First-principles data

formula; symmetry; system; method; remark; result; lab value
Lu3Si5N9O; Pbcm; -; HSE06 hybrid DFT; -; computed direct band gap 4.506 eV; -
CdGa2O4; R3m; -; r2SCAN meta-GGA; -; computed direct band gap 1.487 eV; CdGa2O4 (Fd-3m): band gap 3.5 eV (powder, diffuse reflectance)
BaAs3; P21/c; -; revPBE0; -; "computed direct band gap 2.556 eV; median photon energy hν for optical transitions 4.867 eV"; -
Ta2O5; Pbam; -; r2SCAN meta-GGA; -; computed direct band gap 3.470 eV; Ta2O5 (Amm2): band gap 4.0 eV (powder, diffuse reflectance)
Mg2Zn5S7; R3m; -; PBEsol+D3(BJ); -; computed direct band gap 2.168 eV; -
HfSnS4; C2/m; -; HSE06+D3(BJ); -; computed direct band gap 1.737 eV; -
TlCu2InCl6; R-3; -; evGW0@PBEsol; -; computed direct band gap 3.306 eV; -
Pb2GeSiP4; I-4; -; HSE06 hybrid DFT; -; computed direct band gap 0.756 eV; -
Al2InScO6; Cm; -; r2SCAN meta-GGA; -; computed direct band gap 4.022 eV; -
MgTeMoO6; P2_12_12; +1% (001) biaxial strain; DD-r2SCANH; -; computed direct band gap 4.975 eV; -
Sb2S3; R-3c; -; AM05; -; computed direct band gap 0.824 eV; Sb2S3 (Pnma): smallest direct gap 1.72 eV (single crystal, direct, optical absorption)
HgCu2SiSeS2Te; Cm; -; HSE06 hybrid DFT; -; "computed direct band gap 1.277 eV; hole conductivity effective mass (directional harmonic mean) 0.718 m_e"; -
CdCu2O4; I4_1/a; -1.5% (001) biaxial strain; HSE06 hybrid DFT; -; "computed direct band gap 1.716 eV; energy relative to the unstrained structure 3.577 meV per atom; half-trace of the in-plane stress tensor (compression negative) -3.330 GPa"; -
LiH3N3C3Se3Cl; R3m; pressure: 4 GPa; PBEsol+D3(BJ); -; computed direct band gap 1.097 eV; -
BiLuH2O2S2; Pm; -; HSE06 hybrid DFT; -; computed direct band gap 3.378 eV; -
Pd2Si5GeP4; P1; -4.5% uniaxial strain along [010], other dimensions held; DFT (PBEsol); doubtful: the gap is so narrow that the bands may be crossed or inverted; computed direct band gap 0.955 eV; -
Cd2PbRb2Se4; C2/m; pressure: 4 GPa; HSE06 hybrid DFT; -; "computed direct band gap 2.550 eV; median photon energy hν for optical transitions 5.403 eV"; -
HgCd3Se4; Pmm2; -; HSE06 hybrid DFT; -; "computed direct band gap 1.090 eV; hole conductivity effective mass (directional harmonic mean) 0.211 m_e"; -
Zn2PbO3; Immm; pressure: 5 GPa; PBEsol+U; -; computed direct band gap 1.966 eV; -
C20H16Br2; P-1; -0.8% biaxial strain in the (001) plane; HSE06+D3; -; "computed direct band gap 4.344 eV; energy relative to the unstrained structure 0.244 meV per atom; half-trace of the in-plane stress tensor (compression negative) -0.156 GPa"; -
Mo2S2SeTe; P3m1; -3% biaxial strain in the (0001) plane; HSE03; -; computed direct band gap 1.568 eV; -
cinnabar CdTe; P3121; -; HSE06 hybrid DFT; -; computed direct band gap 1.107 eV; CdTe (cubic, F-43m): band gap 1.44 eV (direct)
MgCdBeZnS4; I-4; -; DFT (PBEsol); -; computed direct band gap 2.464 eV; -
MgBeO2; I-42d; -; r2SCAN meta-GGA; -; computed direct band gap 5.554 eV; -